With PBEsol, we obtain for Cs5K3S2Se2 in Cm, #8 a ΔHf of -1.1 eV atom⁻¹. Calculations on W4AlC2As in P-6m2 with PBEsol (remark: doubtful: the cell is unstable against strain in DFT) yield an elastic tensor component C11 of 346.3 GPa, an elastic tensor component C12 of 110.6 GPa, an elastic tensor component C13 of 196.9 GPa, an elastic tensor component C33 of 379.3 GPa and an elastic tensor component C44 of -151.7 GPa. With PBEsol, we obtain for zinc-blende aluminium arsenide in F-43m, #216 (-1% biaxial strain in the (111) plane) an average volume per atom of 23 Å^3/atom. In experiments on unstrained AlAs (F-43m), the volume is 22.67 Å³/atom (diffraction). With r²SCAN, we obtain for MgLi2SnTe4 in I-4, #82 (at 3 GPa) a computed Eg^dir of 1.827 eV. Calculations on CsRbGeBr4 in I4mm, #107 with PBEsol yield a ΔHf of -1.4 eV atom⁻¹. With GLLB-SC, we obtain for RbYS2 in P63/mmc (+2.25% biaxial strain in the (10-10) plane, other dimensions held) a computed Eg of 4.7 eV. In the lab, RbYS2 (R-3m) shows a band gap of 4.04 eV (doped, band edge in photoluminescence excitation). Calculations on In2TeS in Pmn2_1, #31 (+2% uniaxial strain along [001], other dimensions held) with r2SCAN+D4 yield an orientationally averaged electronic relative permittivity εr,∞ of 9.776 and a direction-averaged n(0) of 3.127. Calculations on CdZn2Se3 in P3m1 (at 4.5 GPa) with Stillinger-Weber (force field) yield an average volume per atom of 23 Å^3/atom. With r²SCAN, we obtain for Al4NP2As in P-4m2, #115 a ΔHf of -0.7 eV atom⁻¹. With SevenNet-0 (machine-learned potential), we obtain for Pd9Al2Cd in P-3m1, #164 an incompressibility of 156 GPa. Calculations on InAlPAs in P3m1, #156 (at 3 GPa) with r²SCAN yield a volume change of -3.750 %. With HSE06+D3(BJ), we obtain for HfZr3Se6Te2 in P3m1, #156 (-0.75% biaxial strain in the (0001) plane) an average volume per atom of 25 Å^3/atom. Calculations on Zr2S3Te in P3m1, #156 (+0.5% biaxial strain in the (0001) plane) with LAK yield a near-Fermi-level density of states (DOS, window half-width ≈ 0.2 eV) of 0.196 states/eV per atom. Calculations on Mg5HgO6 in Amm2, #38 with r²SCAN yield a density ρ of 4.796 g/cc, an average nearest-neighbor distance ⟨dNN⟩ of 2.015 angstrom, a lattice parameter along the a axis of 4.324 angstrom, a cell length b of 3.535 angstrom, a c-axis lattice parameter of 18.94 angstrom and an average of the 5 shortest interatomic distances from the Hg site of 2.249 angstrom. Calculations on RhNi3 in I4/mmm, #139 with PBEsol (remark: without LO-TO splitting) yield a highest-frequency Γ mode without LO–TO splitting of 274 1/cm. With r2SCAN+D3(BJ), we obtain for Hf2TiSe3Te3 in P3m1, #156 (+3% uniaxial strain along [11-20]) a lowest optical-branch frequency at the BZ center (negative for an imaginary mode) of 17.21 1/cm. With PBEsol, we obtain for In4AlP4As in Imm2 a ΔHf of -0.3 eV atom⁻¹. With r²SCAN, we obtain for Na2AuCoO4 in Pm, #6 a net spin moment of 0.0 μB/atom. Calculations on Sr2SnS4 in Ama2, #40 with PBEsol yield an average volume per atom of 26 Å^3/atom. Experiment gives it a volume of 26.61 Å³/atom (diffraction). With HSE06, we obtain for Zr6NiGa2 in P-62m, #189 a ΔHf of -0.4 eV atom⁻¹. With r2SCAN+D3(BJ)-ATM, we obtain for InAl3PAs3 in Pmm2, #25 (at 4 GPa) a lowest optical-branch frequency at the BZ center (negative for an imaginary mode) of 56.71 1/cm, an orientationally averaged electronic relative permittivity εr,∞ of 8.460 and a direction-averaged n(0) of 2.909. Calculations on NiAgGaAl in F-43m, #216 with HSE12s yield a computed Eg of 0.0 eV. Calculations on Cd6HfO8 in Fm-3m, #225 with MACE-MPA-0 (machine-learned potential) yield an isotropic shear modulus μ (Hill approximation) of 41.85 GPa, an E_VRH of 111.5 GPa, an elastic tensor component C11 of 157.6 GPa, an elastic tensor component C12 of 87.21 GPa, an elastic tensor component C44 of 46.97 GPa and a Poisson's ratio (Voigt–Reuss–Hill average) of 0.332. With PBEsol, we obtain for Ti2Pt2GeSi in P-4m2, #115 an elastic tensor component C13 of 144.0 GPa, an elastic tensor component C33 of 235.8 GPa, an elastic tensor component C44 of 91.12 GPa, a Poisson's ratio (Voigt–Reuss–Hill average) of 0.325, an aggregate compressional wave velocity VP of 5.273 km s⁻¹ and a shear sound speed (polycrystalline) of 2.686 km s⁻¹.